Computed values

PBE run on MoCo3 in #187, at the lattice parameters of MoRu3 finished: net spin moment = 1.2 μB/atom
PBE+U run on trirutile CoTa2O6, under uniaxial strain of +1.5% in the [100] direction finished: net spin moment = 0.3 μB/atom
PET-OMAD-S (machine-learned potential) run on Ga7AlP3As5 in #6 finished: average volume per atom = 22 Å³ per atom
GW (G0W0@PBE) run on HfTi2SiO8 in Pm, +3% uniaxial strain along [010] finished: theoretical band gap = 3.5 eV
PBE run on Ge2SSe in #166 finished: lowest zone-center optical phonon frequency (negative if imaginary) = -107.8 cm^-1
r2SCAN+D3(BJ) run on Sn4S3Se4Te in #156, under uniaxial strain of -3% in the [0001] direction finished: mean transverse strain ε_trans = 0.314 %
vdW-DF-C09 run on Cu3CoNi2P3 in #38, (010) biaxial strain, ε = -0.5% finished: average volume per atom = 12 Å³ per atom
PBEsol run on I, 2D slab finished: density of states N(E) averaged over approximately E_F ± 0.4 eV = 0.561 states/eV per atom
HSE06@PBE run on Y2Ga2AlInN6 in #1, under uniaxial strain of +0.75% in the [001] direction finished: theoretical lowest direct bandgap = 3.560 eV
r2SCAN run on Ba3SrMo4O16 in P1 (remark: doubtful) finished: CBM effective mass = 2.55 m_0
LDA run on rutile TiO2 in #136, (001) biaxial strain, ε = +0.5% finished: average volume per atom = 10 Å³ per atom [lab value: unstrained TiO2 (P42/mnm): volume = 10.39 Å³/atom (300 K, diffraction)]
PBE run on Al3AsSb2 in P3m1, on the lattice of Ga3AsSb2 finished: average nearest-neighbour interatomic distance = 2.588 Å, mean distance between the aluminum site and the 4 closest atoms = 2.629 Å
PBE run on Ni5Mg4Ga in #83 finished: theoretical density = 5.529 g/cm³, average nearest-neighbour interatomic distance = 2.555 Å, cell parameter a = 6.840 Å, lattice parameter c = 2.955 Å, mean distance between the magnesium site and the 14 closest atoms = 2.812 Å
GW (G0W0@PBE) run on alpha-NaAlO2 in R-3m finished: theoretical lowest direct bandgap = 7.348 eV
revPBE run on BeAl in #187 finished: average volume per atom = 13 Å³ per atom
LDA run on BaPbHf2O6 in #25 finished: CBM effective mass = 0.91 m_0
PBE+D3(BJ) run on Bi2Se3, 2D slab finished: ionisation energy = 5.9 eV
PBE+D3(BJ) run on Cd2I3Cl in #166 (remark: without LO-TO splitting) finished: ω_max(Γ) = 176 cm^-1
PBEsol run on Mn3Co3In2N2 in #47 finished: enthalpy of formation = -0.2 eV/atom
PBE run on Sn2Mo2S7Se in #6 finished: density of states N(E) averaged over approximately E_F ± 0.4 eV = 0.352 states/eV per atom
PBEsol run on HfWN2 in #156 finished: average volume per atom = 13 Å³ per atom
PBEsol run on cubic perovskite LaAlO3, under uniaxial strain of -3% in the [111] direction finished: lowest zone-center optical phonon frequency (negative if imaginary) = 145.8 cm^-1
CHGNet 0.3.0 (machine-learned potential) run on Mn2AuZn in P4/mmm finished: average volume per atom = 16 Å³ per atom
BLYP run on zinc-blende CdS in #216 finished: Poisson's ratio (Voigt–Reuss–Hill average) = 0.331, longitudinal sound speed in the polycrystalline material = 4.018 km/s, transverse wave speed c_T in a polycrystalline solid = 2.021 km/s, θ_D from the mean sound velocity = 223.1 K [lab value: CdS (P63mc): Debye temperature = 219 K; CdS (hexagonal, P63mc): Poisson's ratio = 0.38 (polycrystal, 293 K); CdS (wurtzite, P63mc): longitudinal speed of sound = 4.24 km/s, transverse speed of sound = 1.84 km/s]
PBE run on CdZn4S5 in #119, (110) biaxial strain, ε = +2% finished: orientationally averaged effective hole mass (harmonic average) = 0.345 m_0, total energy per atom referenced to zero strain = 3.797 meV per atom, half-trace of the in-plane stress tensor (compression negative) = 1.490 GPa
r2SCAN run on ZrCSi2Te8 in #156 finished: density of states N(E) averaged over approximately E_F ± 0.4 eV = 0.607 states/eV per atom
PBEsol run on ScBi2FeO6 in #146 (remark: not the ground state; doubtful) finished: CBM effective mass = 3.38 m_0
PBEsol run on rock-salt ZnO in Fm-3m finished: modulus of rigidity (Hill average) = 69.22 GPa, polycrystalline Young's modulus (Hill) = 184.9 GPa, transverse wave speed c_T in a polycrystalline solid = 3.162 km/s, θ_D from the mean sound velocity = 494.3 K [lab value: ZnO (P63mc): shear modulus = 44.2 GPa, Young's modulus = 116 GPa (ceramic, 298 K, 1.8% porosity), transverse speed of sound = 2.72 km/s; ZnO (zincite, P63mc): Debye temperature = 410 K (from elastic constants)]
r2SCAN run on W3Mn3Pt2 in P-6m2 (remark: doubtful: it includes the strain energy of another functional's geometry) finished: enthalpy of formation = 0.2 eV/atom
PBEsol run on Ca2ZnGe3H2 in #6, (100) biaxial strain, ε = +1.6% finished: density of states N(E) averaged over approximately E_F ± 0.2 eV = 0.044 states/eV per atom, total energy per atom referenced to zero strain = 4.125 meV per atom, half-trace of the in-plane stress tensor (compression negative) = 2.262 GPa
r2SCAN run on TaRu3 in #221, under uniaxial strain of +0.5% in the [110] direction finished: average volume per atom = 15 Å³ per atom
HSE06@PBE run on Zn4SeS3 in #215, 10 GPa finished: theoretical band gap = 3.4 eV